Calculated properties

| Formula | Symmetry | System | experimental value | Theory | Remark | Result |
|---|---|---|---|---|---|---|
| Zr3Mn8Ga | P3m1 | - | - | GGA-PBEsol | doubtful | a-axis lattice constant 4.798 angstrom; unit-cell edge length c 7.961 angstrom |
| Sr3GeO5 | I4/mcm | point defect Ga_Ge, 1 out of 4 | - | r2SCAN meta-GGA | - | a-axis lattice constant 6.855 angstrom; unit-cell edge length c 11.27 angstrom; average of the 4 shortest interatomic distances from the doping site 1.837 angstrom; change in average atomic volume -0.404 % |
| SnGe3Te4 | Pm | - | - | r²SCAN+rVV10 | - | a-axis lattice constant 7.357 angstrom; b lattice parameter 4.242 angstrom; unit-cell edge length c 7.759 angstrom |
| HfRhNi2 | P4/mmm | point defect Ag_Rh, 1 out of 8 | - | r2SCAN meta-GGA | - | a-axis lattice constant 3.777 angstrom; unit-cell edge length c 3.806 angstrom; average of the 12 shortest interatomic distances from the doping site 2.708 angstrom; change in average atomic volume 0.551 % |
| GaBiTe2 | R-3m | point defect P_Te, 1 out of 14 | - | r2SCAN meta-GGA | - | a-axis lattice constant 4.412 angstrom; unit-cell edge length c 21.61 angstrom; average of the 6 shortest interatomic distances from the doping site 2.802 angstrom; change in average atomic volume -3.952 % |
| NbW3Al2N6 | R3 | point defect C_N (site 3 of 4), x_C = 16.7% | - | r2SCAN meta-GGA | - | a-axis lattice constant 5.334 angstrom; unit-cell edge length c 17.16 angstrom; mean dopant–nearest-neighbour distance 2.003 angstrom; change in average atomic volume 1.960 % |
| RbYS2 | R-3m | - | a = 4.044, c = 22.827 Å (302 K, diffraction) | r2SCAN meta-GGA | - | a-axis lattice constant 4.066 angstrom; unit-cell edge length c 22.97 angstrom |
| CuSiO3 | Pmma | - | a = 8.774, b = 2.833, c = 4.636 Å (orthorhombic, CuGeO3 type, powder, standard setting, X-ray diffraction, on the paper's own axes) | r²SCAN+D3(BJ) | not the ground state; doubtful | a-axis lattice constant 8.596 angstrom |
| MgSc6SnN8 | P-42m | point defect Bi_Sn, 1 out of 4 | - | r2SCAN meta-GGA | - | a-axis lattice constant 4.895 angstrom; unit-cell edge length c 9.699 angstrom; average of the 4 shortest interatomic distances from the doping site 2.251 angstrom; change in average atomic volume 0.856 % |
| Nb3Co4Ge4 | Immm | - | - | r2SCAN meta-GGA | - | a-axis lattice constant 3.765 angstrom; b lattice parameter 6.473 angstrom; unit-cell edge length c 12.43 angstrom; ρ_calc 8.827 g/cm³; average distance from each atom to its closest neighbor 2.421 angstrom; Nb–neighbour distance averaged over the 6 closest atoms 2.731 angstrom |
| NbPt6Ni2 | - | (100) thin film, ~11 Å thick, indexed on the ordered crystal's axes | - | GGA-PBEsol | - | a-axis lattice constant 3.826 angstrom; b lattice parameter 6.101 angstrom; average distance from each atom to its closest neighbor 2.604 angstrom; separation of the outermost nuclei along the surface normal 9.882 angstrom |
| Mg2SiO4 | P-3m1 | C substituting for Si, 1 in 4 | - | r2SCAN meta-GGA | - | a-axis lattice constant 5.906 angstrom; unit-cell edge length c 4.691 angstrom; average of the 4 shortest interatomic distances from the doping site 1.431 angstrom; change in average atomic volume -2.378 % |
| MnFe2Co8Ni | Cmm2 | - | - | r2SCAN meta-GGA | - | a-axis lattice constant 3.548 angstrom; b lattice parameter 10.73 angstrom; unit-cell edge length c 7.072 angstrom |
| Hf2Zr2C3O | R-3m | point defect S_O, 1 out of 4 | - | r2SCAN meta-GGA | - | a-axis lattice constant 3.319 angstrom; unit-cell edge length c 32.65 angstrom; average of the 6 shortest interatomic distances from the doping site 2.522 angstrom; change in average atomic volume 3.055 % |
| SrZnOTe | Cmc21 | - | - | HSE06 hybrid DFT | - | a-axis lattice constant 4.267 angstrom; b lattice parameter 13.94 angstrom; unit-cell edge length c 6.420 angstrom; ρ_calc 5.159 g/cm³; average distance from each atom to its closest neighbor 2.271 angstrom; closest atom–atom distance 1.955 angstrom |
| Fe3PtNi4 | I4/mmm | point defect Ga_Pt, 1 out of 4 | - | GGA-PBEsol | - | a-axis lattice constant 5.035 angstrom; unit-cell edge length c 7.153 angstrom; average of the 12 shortest interatomic distances from the doping site 2.506 angstrom; change in average atomic volume -0.978 % |
| Ta6Cr5Mn | Immm | - | - | r2SCAN meta-GGA | - | a-axis lattice constant 4.353 angstrom; b lattice parameter 6.147 angstrom; unit-cell edge length c 13.03 angstrom; ρ_calc 13.34 g/cm³; average distance from each atom to its closest neighbor 2.655 angstrom; closest atom–atom distance 2.652 angstrom |
| Mn2Co3Ga | P-3m1 | - | - | GGA-PBEsol | - | a-axis lattice constant 3.976 angstrom; unit-cell edge length c 9.762 angstrom |
| MgZr3N | Pm-3m | P substituting for N, 1 in 8 | - | r2SCAN meta-GGA | - | a-axis lattice constant 4.571 angstrom; average of the 6 shortest interatomic distances from the doping site 2.431 angstrom; change in average atomic volume 3.518 % |
| Sc4BiSe2 | P21/m | - | - | r2SCAN meta-GGA | - | a-axis lattice constant 3.935 angstrom; b lattice parameter 12.75 angstrom; unit-cell edge length c 6.638 angstrom |
| Mg3N2 | Ia-3 | W substituting for Mg, 1 in 24 | - | HSE06 hybrid DFT | - | a-axis lattice constant 9.966 angstrom; average of the 4 shortest interatomic distances from the doping site 2.186 angstrom; change in average atomic volume 1.367 % |
| BaCo2Ga9 | P6/mmm | - | - | r2SCAN meta-GGA | - | a-axis lattice constant 7.834 angstrom; unit-cell edge length c 3.950 angstrom |
| BaAuZn2Si | I4mm | point defect Al_Zn, 1 out of 10 | - | r2SCAN meta-GGA | - | a-axis lattice constant 4.411 angstrom; unit-cell edge length c 11.03 angstrom; average of the 4 shortest interatomic distances from the doping site 2.603 angstrom; change in average atomic volume 0.274 % |
| Mn3Ge | P63/mmc | - | a = 5.36, c = 4.32 Å (hexagonal DO19) | GGA-PBEsol | - | a-axis lattice constant 5.086 angstrom; unit-cell edge length c 4.106 angstrom; ρ_calc 8.573 g/cm³; average distance from each atom to its closest neighbor 2.477 angstrom; closest atom–atom distance 2.455 angstrom |